formula; space group; case; theory; result; observed
ordered GaP0.4Sb0.6; Imm2, No. 44; -; r²SCAN; electron effective mass 0.07 m_0; -
ordered Ga0.25Al0.75N; P-4m2, No. 115; +2% biaxial strain in the (100) plane, other dimensions held; evGW0@PBEsol; calculated VBM–CBM gap 4.57 eV; Ga0.25Al0.75N (alloy, P63mc): band gap 5.2 eV (film, doped, 295 K, photoluminescence)
ZrNbGe2As2; P4mm, No. 99; on the lattice of HfZrGe2As2; OFR2; calculated VBM–CBM gap 0.00 eV; -
Ga4ZnP4S; R3m, No. 160; on the lattice of CdGa4P4S; r²SCAN; "⟨d_NN⟩ 2.374 Å; ⟨d_NN⟩ (Zn site, 4-fold coordination) 2.412 Å"; -
FeNiPd2P2; P-4m2; -; GGA-PBEsol; "N(E) within ~0.4 eV of E_F 0.300 states/eV per atom; maximum phonon frequency at Γ (simulation cell) 450.6 cm^-1"; -
rutile HfO2; P42/mnm, No. 136; -; GGA-PBEsol; cell volume per atom 12.3 Å³ per atom; HfO2 (P21/c): volume 11.53 Å³/atom (diffraction)
Cs2TiBr5I; I4mm; -; optPBE-vdW; ΔE_f -1.80 eV/atom; -
PbZnP2; I-42d, No. 122; -; r²SCAN; cell volume per atom 23.9 Å³ per atom; -
Tl3K2CsI6; Cm, No. 8; -; r²SCAN; electron effective mass 0.40 m_0; -
AgCuGa2S2Te2; C2; -; GGA-PBEsol; frequency of the lowest Γ-point optical mode (negative values denote imaginary frequencies) 30.70 cm^-1; -
Ca2SrNP; P4/mmm, No. 123; -; AFQMC; atomisation energy per atom 3.759 eV/atom; -
1T-HfS2; -; at 3 GPa; DFT-LDA; cell volume per atom 19.5 Å³ per atom; -